First-principles data

Compound, Symmetry, Case, Theory, Result, observed
ZrTiO₄, I4̄m2, "(001) biaxial strain, ε = -2%", MACE-MPA-0+D3(BJ) (machine-learned potential), frequency of the lowest Γ-point optical mode (negative values denote imaginary frequencies) -68.66 1/cm, -
B2 NiAl, Pm-3m, "+1.6% biaxial strain in the (111) plane, other dimensions held", PBEsol, frequency of the lowest Γ-point optical mode (negative values denote imaginary frequencies) 276.9 1/cm, -
CoSe, P63/mmc, at 3 GPa, PBEsol, frequency of the lowest Γ-point optical mode (negative values denote imaginary frequencies) 107.5 1/cm, -
Sc₃InAl₃N₇, I4mm, -, PBEsol, frequency of the lowest Γ-point optical mode (negative values denote imaginary frequencies) 75.50 1/cm, -
CaFCl, P4/nmm, "(001) biaxial strain, ε = -0.75%", LDA, "frequency of the lowest Γ-point optical mode (negative values denote imaginary frequencies) 155.1 1/cm; orientationally averaged electronic relative permittivity ε_r,∞ 3.262; long-wavelength index of refraction (isotropic average) 1.806; optical birefringence (extraordinary minus ordinary) -0.034", "unstrained CaFCl (P4/nmm): refractive index = 1.668 (at 589 nm, in the basal plane)"
Heusler LuCu₂In, Fm3̄m, at 15 GPa, PBE, frequency of the lowest Γ-point optical mode (negative values denote imaginary frequencies) 149.7 1/cm, -
Pr₃ZnC, Pm3̄m, -, SevenNet-l3i5 (machine-learned potential), frequency of the lowest Γ-point optical mode (negative values denote imaginary frequencies) 44.57 1/cm, -
hexagonal GaTe, -, -, PBE+D3(BJ), frequency of the lowest Γ-point optical mode (negative values denote imaginary frequencies) 19.17 1/cm, -
Ga₃Al₃P₄As₂, Pmm2, -, SevenNet-l3i5 (machine-learned potential), frequency of the lowest Γ-point optical mode (negative values denote imaginary frequencies) 60.32 1/cm, -
TiNbRu2, Fm-3m, at 10 GPa, PBEsol, frequency of the lowest Γ-point optical mode (negative values denote imaginary frequencies) 195.6 1/cm, -
CrCo₃Si₄, R3, -, PET-OMat-S (machine-learned potential), frequency of the lowest Γ-point optical mode (negative values denote imaginary frequencies) 175.6 1/cm, -
PdAuAgIn, F4̄3m, -, LDA, frequency of the lowest Γ-point optical mode (negative values denote imaginary frequencies) 116.6 1/cm, -
Hg4S2SeTe, P3m1, -, PET-OMat-S (machine-learned potential), frequency of the lowest Γ-point optical mode (negative values denote imaginary frequencies) 18.26 1/cm, -
tiemannite (HgSe), -, "(001) biaxial strain, ε = +4.5%", PET-OMAD-S (machine-learned potential), frequency of the lowest Γ-point optical mode (negative values denote imaginary frequencies) 110.0 1/cm, -
HgZn₂SeTe₂, P3m1, "(101̄0) biaxial strain, ε = +3%", PBEsol, frequency of the lowest Γ-point optical mode (negative values denote imaginary frequencies) 28.80 1/cm, -
NaNbSe₂, P6₃/mmc, "under biaxial strain of +2.4% in the (0001) plane, other dimensions fixed", MACE-MPA-0 (machine-learned potential), frequency of the lowest Γ-point optical mode (negative values denote imaginary frequencies) 29.05 1/cm, -
Al₂PAs, Pm, -, GFN1-xTB (tight binding), frequency of the lowest Γ-point optical mode (negative values denote imaginary frequencies) 51.77 1/cm, -
romarchite (SnO), -, "(001) biaxial strain, ε = +1%", rVV10, frequency of the lowest Γ-point optical mode (negative values denote imaginary frequencies) 105.5 1/cm, -
Ta₃VN₄O₄, Cm, -, CHGNet 0.3.0 (machine-learned potential), frequency of the lowest Γ-point optical mode (negative values denote imaginary frequencies) -50.74 1/cm, -
InLiO, C2/m, -, PBE, frequency of the lowest Γ-point optical mode (negative values denote imaginary frequencies) -174.3 1/cm, -
WO3, P4/nmm, -0.75% biaxial strain in the (001) plane, PBEsol, frequency of the lowest Γ-point optical mode (negative values denote imaginary frequencies) -117.8 1/cm, -
ZnSiO₃, Cm, -, rigid-ion Morse (force field), frequency of the lowest Γ-point optical mode (negative values denote imaginary frequencies) -153.7 1/cm, -
MgHg₂STe₂, P3m1, -, r2SCAN, frequency of the lowest Γ-point optical mode (negative values denote imaginary frequencies) 14.89 1/cm, -
LaTiFe4Si4, C2/m, -, SevenNet-0 (machine-learned potential), frequency of the lowest Γ-point optical mode (negative values denote imaginary frequencies) 73.66 1/cm, -
stannite Cu₂ZnGeTe₄, -, +1.5% [001] uniaxial strain, r2SCAN, frequency of the lowest Γ-point optical mode (negative values denote imaginary frequencies) 55.84 1/cm, -
In₂AuSb₃, P3̄m1, -, MACE-MPA-0 (machine-learned potential), frequency of the lowest Γ-point optical mode (negative values denote imaginary frequencies) 32.15 1/cm, -
wurtzite GaSb, P63mc, -2.4% uniaxial strain along [11-20], SevenNet-l3i5 (machine-learned potential), frequency of the lowest Γ-point optical mode (negative values denote imaginary frequencies) 42.43 1/cm, -
Cd₂SSe, P3m1, -, PET-OMAD-S (machine-learned potential), frequency of the lowest Γ-point optical mode (negative values denote imaginary frequencies) 36.45 1/cm, -
WMoS₂Se₂, -, "free-standing 2D crystal, uniaxially strained by +3.2% along a shortest lattice vector", rev-vdW-DF2, frequency of the lowest Γ-point optical mode (negative values denote imaginary frequencies) 114.2 1/cm, -
InAlPSb, Pmm2, "(001) biaxial strain, ε = +2%", revPBE+D3(BJ), frequency of the lowest Γ-point optical mode (negative values denote imaginary frequencies) 59.20 1/cm, -
Ba₂ZrSnO₆, P4/mmm, -, rigid-ion Morse (force field), frequency of the lowest Γ-point optical mode (negative values denote imaginary frequencies) 96.57 1/cm, -
ZnGeN₂, P2₁/c, -, PBEsol, "frequency of the lowest Γ-point optical mode (negative values denote imaginary frequencies) 99.16 1/cm; orientationally averaged electronic relative permittivity ε_r,∞ 5.853; long-wavelength index of refraction (isotropic average) 2.419", "ZnGeN2 (alloy, P63mc): refractive index = 2.35 (film, at 632.8 nm, rutile prism coupling)"